Simulation summary

InCuH2O2 in P-4m2, tetragonal, under 8 GPa by GGA-PBE → volume per atom 10 Å³ per atom
LaRhGe3 in I4mm, tetragonal, biaxially strained by +1.2% in the (110) plane by r²SCAN → volume per atom 20 Å³ per atom
YAg2AlH8 in I-4, tetragonal by PET-MAD-S 1.6 (machine-learned potential) → volume per atom 10 Å³ per atom
MoPt in P-6m2, hexagonal, biaxially strained by -2% in the (0001) plane by PET-OMat-S (machine-learned potential) → volume per atom 15 Å³ per atom
defect chalcopyrite CdGa2Te4 in I-4, +3.6% biaxial strain in the (001) plane by CHGNet 0.3.0 (machine-learned potential) → volume per atom 35 Å³ per atom; vs measured: unstrained CdGa2Te4 (I-4): volume = 31.32 Å³/atom (diffraction)
BaSrTi2O6 in Imm2, orthorhombic, biaxially strained by +1.2% in the (010) plane by GGA-PBE → volume per atom 13 Å³ per atom
HfZrO4 in Cmmm, orthorhombic, [001] axis strained uniaxially by +1% by GGA-PBE → volume per atom 13 Å³ per atom
B2 RhAl in Pm-3m by GGA-PBEsol → volume per atom 13 Å³ per atom
TlTe in I4/mcm, tetragonal by MACE-MPA-0 (machine-learned potential) → volume per atom 35 Å³ per atom; vs measured: volume = 32.37 Å³/atom (diffraction)
CdZn5O6 in Cm, monoclinic by GGA-PBE → volume per atom 13 Å³ per atom
HfZr2GeO8 in P-4m2, tetragonal, under 12 GPa by GGA-PBEsol → volume per atom 10 Å³ per atom
Li2HgSi2O6 in R-3, rhombohedral by LDA (remark: doubtful: it relaxed to a cell whose proportions differ from the given one's by over 8%) → volume per atom 11 Å³ per atom
ScTaP2 in P-6m2, P-6m2 order with 30% unlike pairs by GGA-PBEsol → volume per atom 17 Å³ per atom
AuCo2Sn in P-6m2, hexagonal, treated as non-magnetic by GGA-PBEsol → volume per atom 16 Å³ per atom
Ho3Fe2Si3 in Cmcm, orthorhombic by GGA-PBE → volume per atom 18 Å³ per atom
ilmenite-type MgGeO3 in R-3 by MACE-MPA-0 (machine-learned potential) → volume per atom 10 Å³ per atom; vs measured: volume = 9.67 Å³/atom (diffraction)
CdHgSe2 in P-4m2, tetragonal, biaxially strained by +0.5% in the (001) plane by GGA-PBEsol → volume per atom 29 Å³ per atom
In4AlN3As2 in R3m, rhombohedral by GGA-PBE → volume per atom 19 Å³ per atom
columbite TiO2, biaxially strained by +2% in the (100) plane by LDA → volume per atom 10 Å³ per atom; vs measured: unstrained TiO2 (P42/mnm): volume = 10.40 Å³/atom (diffraction)
MgCaO2 in R-3m, rhombohedral, biaxially strained by +2% in the (11-20) plane by GGA-PBEsol → volume per atom 12 Å³ per atom
Sn7Se6Te in C2/m by GGA-PBEsol → volume per atom 27 Å³ per atom
hcp Ru in P63/mmc, hexagonal, under 12 GPa by GGA-PBEsol → volume per atom 13 Å³ per atom; vs measured: Ru (P63/mmc) at ambient pressure: volume = 13.57 Å³/atom (diffraction)
BiSb in R3m, rhombohedral by LDA → volume per atom 32 Å³ per atom
Sn5C7Si4 in P3m1, trigonal by LDA → volume per atom 14 Å³ per atom